Calculated properties

At the SCAN level, 3C-SiC (F-43m) (at 20 GPa) shows a hole effective mass (harmonic mean over directions) of 0.498 m₀. As measured, SiC (3C, F-43m) at ambient pressure has a hole mass of 0.45 m_e. At the MS2 level, ZnTe (F-43m, #216) shows an atomic volume of 27.9 Å^3/atom. In experiments on it, the volume is 28.08 Å³/atom (diffraction). At the GW (G₀W₀@PBE) level, rock-salt SrS (Fm-3m) shows a calculated smallest direct gap of 4.396 eV. When SrS (Fm-3m) is measured, the smallest direct gap is 4.83 eV (NaCl structure, 2 K, at X). At the PBEsol level, CuMgPdSn (F-43m) shows a crystallographic density D_x of 8.063 g/cc, a mean nearest-neighbour distance of 2.756 angstrom, a cell length a of 6.365 angstrom and a mean bond length between the Cu site and its 8 nearest neighbours of 2.756 angstrom. At the r2SCAN level, Ta2AgAl5 (P4/mmm) shows an E_form of -0.11 eV per atom. According to PBE, NaLi5Sb2 (P3m1) has an effective mass of electrons of 0.32 m₀. According to MS2, antifluorite Rb2S (Fm-3m) (+1.6% biaxial strain in the (001) plane) has an E_strained − E_unstrained of 1.437 meV/atom and an average of the two in-plane principal stresses (tension taken as positive) of 0.534 GPa. According to PBEsol, L12 Pd3Au has a bulk modulus B of 197 GPa. At the PBEsol level, CsNaS (P4/nmm) (at 1.5 GPa) (remark: without LO-TO splitting) shows a highest phonon wavenumber at q = 0 (without LO–TO splitting) of 228 1/cm. At the PBEsol level, HfV3N4 (P4/mmm, #123) shows a C33 of 568.0 GPa, a C44 of 123.7 GPa, a VRH Poisson's ratio of 0.271, a longitudinal wave velocity of the polycrystalline aggregate of 7.698 km s⁻¹, a polycrystalline transverse sound velocity of 4.314 km s⁻¹ and a Debye temperature from elastic wave velocities of 678.1 K. According to PET-OMat-S (machine-learned potential), AgCuPt (F-43m, #216) has a G_H of 21.18 GPa, a Hill-averaged Young's modulus of 59.97 GPa, a C11 of 145.0 GPa, a C12 of 105.2 GPa, a C44 of 22.10 GPa and a VRH Poisson's ratio of 0.416. According to PBEsol, CuAu-ordered Ga2AsSb (P-4m2) has a G_H of 34.86 GPa, a Hill-averaged Young's modulus of 87.25 GPa, a C11 of 109.9 GPa, a C12 of 23.49 GPa, a C13 of 41.94 GPa and a C33 of 92.23 GPa.